At the DFT-r2SCAN level, Ru4Cu3Al3 (space group C2/m) (+3% biaxial strain in the (001) plane, other dimensions held) shows an electronic density of states near the Fermi level (within about 0.2 eV) of 0.808 states/eV per atom, a strain energy of 28.20 meV per atom and an average in-plane stress (σxx + σyy)/2 (tensile > 0) of 10.85 GPa.

According to rigid-ion Morse (force field), SnZrSr2O6 (space group No. 99) has an incompressibility of 168 GPa.

According to SevenNet-l3i5 (machine-learned potential), ordered Sn0.2Si0.8C (space group No. 82) has a softest optical mode frequency at q = 0 (negative if unstable) of 199.1 cm-1.

According to DFT-PBEsol, ordered Mg0.5Zn0.5O (space group No. 115) (biaxially strained by +2.4% in the (001) plane, cell otherwise fixed) has an electron effective mass of 0.25 m_e.

According to DFT-PBE, HfBaO2F2 (space group No. 160) (remark: doubtful) has a mean nearest-neighbour (NN) spacing of 2.217 Å, a length of lattice vector c of 20.56 Å and an average distance from the Hf site to the atoms in its nearest-neighbour shell of 1.961 Å.

According to optB88-vdW, anhydrite (CaSO4) (space group No. 63) has an atomic volume of 12.8 A^3/atom. As measured, it has a volume of 12.73 Å³/atom (diffraction).

At the DFT-r2SCAN level, Ta2NbVO10 (space group Pm) (+1% biaxial strain in the (100) plane) shows an a-axis length of 3.898 Å, a lattice constant b of 3.818 Å, a length of lattice vector c of 12.83 Å, a crystallographic density Dx of 5.790 g/cm^3, a mean nearest-neighbour (NN) spacing of 1.846 Å and a min. V–1NN distance of 1.604 Å.

At the revPBE level, B2 AuCd (space group Pm-3m) (-0.5% biaxial strain in the (110) plane) shows an electronic density of states near the Fermi level (within about 0.2 eV) of 0.245 states/eV per atom and a mean Fermi velocity ⟨vF⟩ of 15.17 10⁵ m/s.